Simulation summary

Within DFT (r2SCAN), a free-standing 2D crystal of ZrTiSn2S8 (isotropic in-plane strain of +1.5%) is found to have a calculated min. direct gap of 1.311 eV.
Within HSE03, CuPF4 in R-3m is found to have a calculated min. direct gap of 1.437 eV.
Measurements on TiS3 (P21/m) find a band gap of 0.9 eV (77 K, photocurrent spectroscopy). Within GW (G0W0 from PBE), titanium trisulfide in P21/m (remark: doubtful: the step to a band edge, which was taken from another method's bands, may not hold here) is found to have a calculated min. direct gap of 0.990 eV.
As measured, unstrained ZnTa2O6 (Pbcn) has a band gap of 4.36 eV. Within PBE0@PBE, zinc tantalate in P42/mnm (under uniaxial strain of -0.8% in the [110] direction) is found to have a calculated min. direct gap of 5.407 eV.
Within DFT (PBE), Zr3SiO8 in P2/m is found to have a calculated min. direct gap of 2.641 eV.
When CsBr (CsCl type, Pm-3m) is measured, the band gap is 7.3 eV (mostly low-temperature values). B1 cesium bromide was studied in HSE06@PBE, where its calculated min. direct gap equals 5.557 eV.
Cd6SeSTe4 in P3 (-1.2% uniaxial strain along [1-100]) was studied in DFT (r2SCAN), where its calculated min. direct gap equals 0.812 eV.
K4ZnP2 in R-3m was studied in HSE06@PBE, where its calculated min. direct gap equals 1.759 eV.
In the lab, CsI (B2 (CsCl type), Pm-3m) shows a band gap of 6.4 eV (at zero pressure). CsCl-type CsI in Pm-3m (at 2 GPa) was studied in PBEsol+D3(BJ), where its calculated min. direct gap equals 3.665 eV.
molybdenum sulfide selenide in P-3m1 (ε_biax = +3.6% in the (0001) plane) was studied in hybrid DFT (HSE06), where its calculated min. direct gap equals 1.776 eV.
ordered In0.75Ga0.25N in Pm was studied in DFT (PBE) (remark: doubtful: the gap is so narrow that the bands may be crossed or inverted), where its calculated min. direct gap equals 0.054 eV.
Experimentally, In0.5Ga0.5N (alloy, wurtzite, P63mc) has a band gap of 1.75 eV (film, 295 K, optical absorption). Within GLLB-SC, ordered In0.5Ga0.5N in Pmn21 is found to have a calculated min. direct gap of 1.019 eV.
Within DFT (PBE), SnWO5 in Pmn21 (-3.6% uniaxial strain along [001], other dimensions held) is found to have a calculated min. direct gap of 0.857 eV.
Experimentally, RuS2 (Pa-3) has a smallest direct gap of 1.85 eV. Within HSE03, pyrite-type RuS2 in Pa-3 is found to have a calculated min. direct gap of 1.727 eV.
Within WC, α-magnesium hydride is found to have a calculated min. direct gap of 4.445 eV.
Ba2SnTiO6 in P4/mmm (pressure: 16 GPa) was studied in GW (G0W0 from PBE), where its calculated min. direct gap equals 3.795 eV.
Measurements on unstrained AgAlTe2 (chalcopyrite, I-42d) find a band gap of 2.2 eV. chalcopyrite silver aluminum telluride (biaxially strained by +1.6% in the (001) plane, cell otherwise fixed) was studied in HSE06@PBE, where its calculated min. direct gap equals 1.727 eV.
Within rev-vdW-DF2, GeBi3SbSe7 in P3m1 is found to have a calculated min. direct gap of 0.196 eV.
Within vdW-DF-cx, AlB3P4 in Imm2 is found to have a calculated min. direct gap of 0.670 eV.
In experiments on GaS (P63/mmc), the smallest direct gap is 2.79 eV (powder, diffuse reflectance). beta-GaS in P63/mmc was studied in HSE06@PBE, where its calculated min. direct gap equals 2.548 eV.
Within PBE0@PBE, In2GaBAs4 in I-4 is found to have a calculated min. direct gap of 1.690 eV.
In the lab, unstrained SiO2 (P42/mnm) shows an optical gap of 8.75 eV (single crystal, 290 K, optical absorption threshold). α-cristobalite silica (under uniaxial strain of +2% in the [110] direction) was studied in HSE06@PBE, where its calculated min. direct gap equals 7.347 eV.
In the lab, CdCl2 (R-3m) shows a band gap of 6.4 eV (single crystal, near-normal-incidence reflectance). Within PBE+D3(BJ), cadmium chloride in P-3m1 is found to have a calculated min. direct gap of 3.603 eV.
cesium hexafluorobromate in R-3 (under uniaxial strain of -1.5% in the [0001] direction) was studied in PBE0@PBE, where its calculated min. direct gap equals 6.138 eV.
Measurements on unstrained TiO2 (rutile, P42/mnm) find a smallest direct gap of 3.2 eV. Within r²SCANh, rutile titanium dioxide in P42/mnm (under uniaxial strain of -2.4% in the [001] direction) is found to have a calculated min. direct gap of 3.079 eV.
When GaTe0.5Se0.5 (alloy, monoclinic, C2/m) is measured, the band gap is 1.8 eV (nanostructure, photoluminescence). Ga2TeSe in P-6m2 was studied in HSE06@PBE, where its calculated min. direct gap equals 0.749 eV.
Within DFT-LDA, Sr2PbZrO6 in Fm-3m (at 2.5 GPa) is found to have a calculated min. direct gap of 2.881 eV.
When MgNb2O6 (Pbcn) is measured, the optical gap is 4.2 eV (single crystal, 15 K, optical absorption edge). Within DFT (r2SCAN), magnesium niobate in P2/c is found to have a calculated min. direct gap of 0.937 eV.
Experimentally, unstrained CuCl (F-43m) has a band gap of 3.4 eV. β-copper(I) chloride (ε_biax = +3% in the (0001) plane) was studied in GFN1-xTB (tight binding), where its calculated min. direct gap equals 1.771 eV.
Within DFT (PBE), a free-standing 2D crystal of ordered Sn0.5Ge0.5Se (+3.2% in-plane uniaxial strain perpendicular to the shortest lattice vector) (remark: doubtful: the k-points may have missed a band edge, or a crossing of bands) is found to have a calculated min. direct gap of 1.334 eV.
GeSi2 in Imm2 (biaxially strained by +1.6% in the (001) plane, cell otherwise fixed) was studied in GW (G0W0 from PBE), where its calculated min. direct gap equals 1.547 eV.
Measurements on unstrained CuBiSCl2 (Cmcm) find a band gap of 1.44 eV (polycrystal, optical transmission). CuBiSCl2 in Cmcm (under uniaxial strain of +1% in the [100] direction) was studied in DFT-LDA, where its calculated min. direct gap equals 0.437 eV.